DFT results

At the DFT (r2SCAN) level, ZrAu4 (space group I4/m, #87) (+2% equibiaxial strain in (001)) shows an atomic volume of 18 Å³/atom.
At the hybrid DFT (HSE06) level, Ba2Mo2NO5 (space group P4/mmm, #123) shows an atomic volume of 13 Å³/atom.
According to r2SCAN+D3(BJ), SbAlCl6 (space group C2/m) (-1% biaxial strain in the (010) plane) has an atomic volume of 29 Å³/atom.
At the DFT (PBEsol) level, FrMnP (space group P4/nmm) shows an atomic volume of 32 Å³/atom.
At the DFT (r2SCAN) level, WMoRuCo (space group Pmm2, #25) shows an atomic volume of 14 Å³/atom.
At the DFT (PBEsol) level, K2CaTiSe4 (space group P-1) (P2/m order) shows an atomic volume of 26 Å³/atom.
According to hybrid DFT (HSE06), MgPb3TeS2Se (space group P1, #1) (under 1.5 GPa) has an atomic volume of 27 Å³/atom.
In experiments on IrO2 (P42/mnm), the volume is 10.68 Å³/atom (diffraction). At the revTPSS level, pyrite IrO2 shows an atomic volume of 10 Å³/atom.
At the PET-OMat-S (machine-learned potential) level, Fe3Ni (space group P2/m) shows an atomic volume of 11 Å³/atom.
When unstrained K3NiO2 (P41212) is measured, the volume is 21.34 Å³/atom (diffraction). According to DFT (PBEsol), K3NiO2 (space group P42/mnm, #136) (-2% equibiaxial strain in (110)) has an atomic volume of 20 Å³/atom.
According to r2SCAN+D4, Cu3AgAl4O8 (space group R-3m, #166) has an atomic volume of 10 Å³/atom.
At the DFT (r2SCAN) level, Ba2FeNbO6 (space group P4/mmm) (P4/mmm order with 33% unlike pairs) shows an atomic volume of 13 Å³/atom.